According to r²SCAN, Lu₄Hf₃O₁₂ [#2] has a volume of 12.6 Å³ per atom.
At the r²SCAN level, NiZnGa₄ [#140] shows a volume of 15.2 Å³ per atom.
According to r2SCAN+rVV10, Ag₂HgGeSe₄ [#121] has a volume of 26.1 Å³ per atom.
According to HSEsol, Be7HgSn8Sb16 [I-4] has a volume of 27.9 Å³ per atom.
According to r²SCAN, SrRhTeO₆ [#149] has a volume of 14.1 Å³ per atom.
According to r²SCAN, Ca2InSn [Amm2] has a volume of 30.8 Å³ per atom.
At the r²SCAN level, Na₃AlAs₂ [#72] shows a volume of 24.1 Å³ per atom.
At the r²SCAN level, Cd₂₄Zn₇NiO₃₂ [#8] shows a volume of 15.0 Å³ per atom.
At the HSE level, Cu₂MgGeTe₄ [#121] shows a volume of 28.6 Å³ per atom.
According to r²SCAN, Zr4Al2S [R-3m] has a volume of 20.8 Å³ per atom.
According to r²SCAN, cubic dititanium carbide has a volume of 13.3 Å³ per atom.
At the r²SCAN level, Ca16ScAl23O52 [I-4] shows a volume of 14.9 Å³ per atom.
According to r2SCAN+rVV10, Cu₂BeGeTe₄ [#121] has a volume of 25.4 Å³ per atom.
At the r²SCAN level, Y₅AuTe₄ [#87] shows a volume of 29.0 Å³ per atom.
At the r²SCAN level, V₃GeN [#63] (non-spin-polarized) shows a volume of 11.7 Å³ per atom.
According to r²SCAN, Ba₂Ce₂O₅ [#55] has a volume of 19.6 Å³ per atom.
According to r²SCAN, RbIrS₂ [#166] has a volume of 21.1 Å³ per atom.
At the r²SCAN level, Y₃Co₃Si₇ [#38] shows a volume of 15.8 Å³ per atom.
At the HSE level, BeGeP2 [I-42d] shows a volume of 17.4 Å³ per atom.
Measurements on YAl3(BO3)4 (R32) find a volume of 9.02 Å³/atom (diffraction). According to r²SCAN, YAB (YAB) [#155] has a volume of 9.0 Å³ per atom.
According to HSE, scheelite-type lanthanum arsenate has a volume of 13.3 Å³ per atom.
Experimentally, ZnSb2O6 (P42/mnm) has a volume of 11.19 Å³/atom (diffraction). According to HSE, ZnSb2O6 [P42/mnm] has a volume of 11.3 Å³ per atom.
According to HSE06+D3, HgBeTe2 [I-42d] has a volume of 26.5 Å³ per atom.
According to r²SCAN, cobalt aluminate [#227] has a volume of 9.5 Å³ per atom.
At the r2SCANh level, Bi₈MnIr₇O₃₂ [#1] shows a volume of 12.4 Å³ per atom.
According to r²SCAN, LiNd₄Se₅ [#87] has a volume of 25.9 Å³ per atom.
According to r2SCAN+U, CaCo₃O(PO₄)₃ [#11] has a volume of 11.7 Å³ per atom.
As measured, BaSnO3 (Pm-3m) has a volume of 13.87 Å³/atom (diffraction). At the HSE level, cubic BaSnO3 [Pm-3m] shows a volume of 14.0 Å³ per atom.
In the lab, MnPd (P4/mmm) shows a volume of 14.84 Å³/atom (diffraction). At the r²SCAN level, L10 MnPd [#123] shows a volume of 14.7 Å³ per atom.
According to r2SCAN+rVV10, Sn₃Te₂Se [#164] has a volume of 30.1 Å³ per atom.
Experimentally, Cd3As2 (I41/acd) has a volume of 25.36 Å³/atom (100 K, diffraction). At the r2SCAN+rVV10 level, Cd3As2 [Ia-3] shows a volume of 25.5 Å³ per atom.
According to HSEsol, Ba₁₆ThTi₇Se₃₂ [#8] has a volume of 31.2 Å³ per atom.